## stannite Cu2ZnGeS4, Bi incorporated on the Ge sublattice, site fraction 1/4
r2SCAN+rVV10 results
remark: doubtful: it includes the strain energy of another functional's geometry
substitution energy E_sub: 1.54 eV

## Nb6ON5 in I4/mmm
MACE-MPA-0 (machine-learned potential) results
arithmetic mean of the Voigt and Reuss shear moduli: 114.0 GPa
aggregate Young's modulus Y (VRH): 293.5 GPa
maximum zone-centre phonon frequency ω_max of the modelled cell: 664.3 cm⁻¹
Hill-averaged Poisson ratio: 0.287
longitudinal wave speed cL in a polycrystal: 7.494 km s⁻¹
polycrystalline shear wave velocity: 4.093 km s⁻¹

## (100) CrB surface in Cmcm, no. 63, d_slab = 4.3 Å
PBEsol results
surface energy per unit area: 4.63 J/m^2

## Ti3Cr3CN5 in P3m1, no. 156, B incorporated on the N sublattice (site 1 of 5), site fraction 1/20
HSE06 results
remark: not the ground state; doubtful: the cell isn't fully relaxed
DOS within ~0.4 eV of EF: 0.140 states/eV per atom
spin polarization P close to the Fermi level: -14.86 %
net spin magnetisation per cell: 33.61 μB
maximum site-projected spin moment: 2.657 μB

## (11-20) Ti4SnN2O surface in P-6m2, no. 187, d_slab = 4.6 Å
r2SCAN results
average nearest-neighbour interatomic distance: 2.109 angstrom
film thickness (nucleus to nucleus): 3.219 angstrom
minimum distance between any two atoms: 1.927 angstrom

## (10-10) Sc6ZnBi2 surface in P-62m, no. 189, d_slab = 20.2 Å
LDA results
DOS within ~0.2 eV of EF: 1.665 states/eV per atom

## TiMoSi in Pnma, no. 62, neutral N interstitial defect, pure-element reservoirs, 24-atom supercell
HSE06 results
remark: doubtful: it includes the strain energy of another functional's geometry
energy of formation: 0.18 eV

## ZrSe2 in P6_3mc, no. 186, two-dimensional crystal, number of layers: 3
HSE06+D3 results
computed band gap: 1.09 eV
experiment: ZrSe2 (P-3m1): band gap = 1.1 eV (film, doped, 1 layer, 300 K, ARPES)

## La3NiIr2Zn3 in P-62m, no. 189
PET-OMat-S (machine-learned potential) results
ΘD (elastic): 211.7 K

## (100) BaCoAuP surface in P4/nmm, no. 129, d_slab = 7.6 Å
r2SCAN results
net magnetic moment μ: 0.00 μB/atom

## VMoC in Pca21, P substituting for C, 1 in 8
HSE06 results
DOS within ~0.4 eV of EF: 0.457 states/eV per atom

## K3RbGe2I8 in Amm2, no. 38
GW (G₀W₀@r2SCAN) results
computed band gap: 1.66 eV

## TaMo3 in P4/mmm, no. 123, neutral Ta on the Mo site (next to 8 Mo), supercell of 32 atoms
HSE12 results
DOS within ~0.4 eV of EF: 0.372 states/eV per atom

## VPtGa in I4mm, no. 107
BEEF-vdW results
DOS within ~0.4 eV of EF: 0.796 states/eV per atom

## A15 Mo3Pt in Pm-3n, no. 223, As incorporated on the Pt sublattice, 25% As substitution
MS-B86bl results
DOS within ~0.4 eV of EF: 0.777 states/eV per atom

## Nb2Cr3Si in P63/mmc, neutral Nb vacancy, 36-atom cell, from the pure elements
r2SCAN results
energy of formation: 4.91 eV

## PdAu4In, thin (100)-oriented layer, roughly 9 angstroms thick, using the ordered phase's crystallographic axes, outermost gold atoms replaced by silver
r2SCAN results
remark: doubtful
DOS within ~0.2 eV of EF: 0.457 states/eV per atom

## (11-20) LaAuAsH surface in P3m1, no. 156, d_slab = 8.7 Å
PBEsol results
surface energy per unit area: 0.89 J/m^2

## (10-10) NiAs-type BaO surface, d_slab = 9.7 Å
HSE06 results
electron affinity: 0.65 eV
experiment: BaO (Fm-3m): electron affinity = 1.3 eV

## CoAl6Ge2 in P-62m, (10-10) surface, 5.7 Å film
HISS results
remark: doubtful: it includes the strain energy of another functional's geometry
surface energy per unit area: 0.88 J/m^2

## BaSr3V2O8 in Amm2, no. 38
vdW-DF results
computed band gap: 0.00 eV

## KLiCu2Br4 in I222, no. 23
LDA results
electron band mass: 0.48 m_0

## L12 PtCu3, Na incorporated on the Pt sublattice, 25% Na substitution
WC results
DOS within ~0.4 eV of EF: 0.356 states/eV per atom

## hexagonal InGaO3, Te incorporated on the Ga sublattice, 25% Te substitution
r2SCAN results
unit-cell parameter c: 12.16 angstrom
mean distance between the dopant and its 5 nearest neighbours: 2.224 angstrom
ΔV_atom/V_atom: 4.745 %

## Li2SrSiO4 in I-42m, neutral Si vacancy, 32-atom cell
PBEsol+SOC results
net spin magnetisation per cell: 4 μB
maximum site-projected spin moment: 0.683 μB
maximum absolute m_orb over all atomic sites: 0.011 μB

## TaPt3Se6Te2 in P3m1, no. 156, neutral vacancy on the Se sublattice (site 1 of 6), pure-element reservoirs, 36-atom supercell
PET-OMat-S (machine-learned potential) results
remark: doubtful: it includes the strain energy of another functional's geometry
energy of formation: 2.43 eV

## (110) ordered CdS0.5Se0.5 surface in I4_1/amd, no. 141, d_slab = 3.9 Å
r2SCAN results
ionisation energy: 5.54 eV

## (100) CaFeNiSi2 surface in I-4m2, no. 119, d_slab = 11.6 Å
PBEsol results
vacuum work function: 4.06 eV

## ScGeSbTe4 in Cm, no. 8
r2SCAN+rVV10 results
unit-cell edge length a: 7.288 angstrom
lattice parameter b: 4.205 angstrom
unit-cell parameter c: 13.85 angstrom
mass density: 5.956 g/cc
average nearest-neighbour interatomic distance: 2.927 angstrom
average distance from Ge to its 6 nearest neighbors: 2.985 angstrom

## (101) V8Cr surface in I4/mmm, no. 139, d_slab = 5.6 Å
PBEsol results
vacuum work function: 3.87 eV

## ZrTe3 in P21/m, sheet, 2 layers
LDA results
remark: doubtful
vacuum work function: 5.00 eV

## TaPd3 in Pmmn, (100) surface, 11.3 Å film
HSE06 results
DOS within ~0.2 eV of EF: 0.396 states/eV per atom